| compound | symmetry | case | theory | remark | result | measured |
|---|---|---|---|---|---|---|
| wurtzite gallium(III) phosphide | No. 186 | - | SCAN | - | theoretical energy band gap 1.7 eV | GaP (P63mc): band gap 2.19 eV (nanostructure, film, 10 K, photoluminescence excitation) |
| CGT (CrGeTe3) | No. 148 | - | DFT-LDA | - | cell volume per atom 27 Å³ per atom | volume 27.36 Å³/atom (270 K, diffraction) |
| β-LiAl | Fd-3m | - | PBE+D3(BJ) | - | frequency of the lowest Γ-point optical mode (negative values denote imaginary frequencies) 289.7 cm-1 | - |
| Al8CuAg3 | No. 21 | - | MACE-MPA-0 (machine-learned potential) | - | polycrystalline shear modulus in the Voigt-Reuss-Hill approximation 20.22 GPa; Hill-averaged Young's modulus 56.24 GPa; Poisson's ratio (Voigt–Reuss–Hill average) 0.391; polycrystalline P-wave velocity 4.822 km/s; shear sound speed (polycrystalline) 2.040 km/s; Debye temperature from elastic wave velocities 266.1 K | - |
| Ni16Zr6Si7 | No. 225 | - | GGA-PBE | - | maximum spin magnetic moment on a single atom 0.000 Bohr magnetons | - |
| cobalt aluminide (CoAl) | No. 166 | no spin | GGA-PBEsol | - | DOS near EF (about ±0.4 eV) 1.044 states/eV per atom; energy difference ΔE relative to the calculation started from ferromagnetic (FM) order 9.41 meV per Co atom | - |
| SnPb2S3 | Immm | +4.5% biaxial strain in the (001) plane | PET-MAD-S 1.6 (machine-learned potential) | without LO-TO splitting | highest optical phonon frequency at Γ 205 cm-1 | - |
| Sc5InN6 | C2/m | - | GGA-PBEsol | - | ΔEf -1.7 eV/atom | - |
| lead iron tantalate (Pb2FeTaO6) | No. 25 | - | rVV10 | not the ground state | ΔEf -2.0 eV/atom | - |
| Lu3C2I | P-3m1 | - | PW91 | doubtful | harmonic average of the effective mass of holes over crystal directions 0.286 m0 | - |
| zinc dichloride (ZnCl2) | - | ultrathin sheet | LAK | - | EA 2.9 eV | - |
| KBiHf2O6 | P4/mmm | - | SevenNet-0 (machine-learned potential) | without LO-TO splitting | highest optical phonon frequency at Γ 743 cm-1 | - |
| FeCoNi2 | Pmma | -1.6% biaxial strain in the (001) plane | EAM (force field) | - | cell volume per atom 11 Å³ per atom | - |
| MnP-type palladium monogermanide | No. 62 | - | GGA-PBEsol | - | mass per unit volume 9.403 g/cc; average nearest-neighbor distance 2.484 angstrom; unit-cell parameter a 5.709 angstrom; lattice parameter b 3.574 angstrom; lattice parameter c 6.198 angstrom; Pd-site bond length averaged over the 10 nearest neighbours 2.719 angstrom | a = 5.782, b = 3.481, c = 6.259 Å (on the paper's own axes) |
| Sn2Cu3Au3 | No. 38 | - | DFT-LDA | - | ΔEf 0.0 eV/atom | - |
| magnesium metastannate (MgSnO3) | No. 155 | - | MACE-MPA-0 (machine-learned potential) | - | ΔEf -2.2 eV/atom | - |
| gallium antimonide (GaSb) | - | - | AM05 | - | cell volume per atom 29 Å³ per atom | - |
| Ti2Ta2Al5Ni | P4mm | - | GGA-PBEsol | - | DOS near EF (about ±0.2 eV) 0.597 states/eV per atom | - |
| ω-titanium | - | +0.8% biaxial strain in the (11-20) plane | DFT-LDA | - | cell volume per atom 16 Å³ per atom | unstrained Ti (P63/mmc): volume 17.66 Å³/atom (diffraction) |
| ordered Mg0.8Hg0.2O | No. 166 | - | MACE-MPA-0 (machine-learned potential) | - | ΔEf -2.3 eV/atom | - |
| Ga2Ni6Tb3 | No. 229 | - | GGA-PBE | - | unit-cell parameter a 8.899 angstrom | a = 8.894 Å (Ce3Ni6Si2 type) |
| Ge5Si11 | Pm | -0.5% biaxial strain in the (001) plane | r²SCAN | - | electron effective mass 0.27 m0 | - |
| Zr2Pb3O7 | No. 139 | - | GGA-PBE | doubtful: it includes the strain energy of another functional's geometry | ΔEf -2.2 eV/atom | - |
| LiAg2Ga | Fm-3m | on the lattice of LiAg2Al | rSCAN | - | theoretical energy band gap 0.0 eV | - |
| zirconium monosilicide (ZrSi) | No. 225 | - | SCAN | - | theoretical energy band gap 0.0 eV | ZrSi (B27, Pnma): band gap 0 eV (metallic, no gap) |
| Sn6SeTe5 | No. 10 | - | PET-OMAD-S (machine-learned potential) | - | ΔEf -0.3 eV/atom | - |
| Mo3Si5C8 | No. 156 | - | PET-MAD-S 1.6 (machine-learned potential) | - | bulk modulus K 211 GPa | - |
| Sn2MgTeO6 | No. 225 | on the lattice of MgPb2TeO6 | DFT-LDA | - | electron effective mass 0.47 m0 | - |
| ordered Mg0.5Zn0.5Se0.75Te0.25 | No. 156 | - | DFT-LDA | - | electron effective mass 0.11 m0 | - |
| LuScSe3 | No. 167 | - | MACE-MPA-0 (machine-learned potential) | - | ΔEf -1.5 eV/atom | - |
| SnCu2Ag | No. 38 | -1% biaxial strain in the (100) plane | GGA-PBEsol | - | DOS near EF (about ±0.2 eV) 0.261 states/eV per atom; E(ε) − E(0) 1.533 meV/atom; direction-averaged in-plane stress σip (positive for tension) -1.392 GPa | - |
| ordered Ga0.75Al0.25N | No. 156 | +1.6% uniaxial strain along [0001], other dimensions held | GGA-PBEsol | - | average nearest-neighbor distance 1.935 angstrom; shortest bond length from Ga to its first coordination sphere 1.944 angstrom; maximum distance from Ga to its first-shell neighbors 1.978 angstrom | - |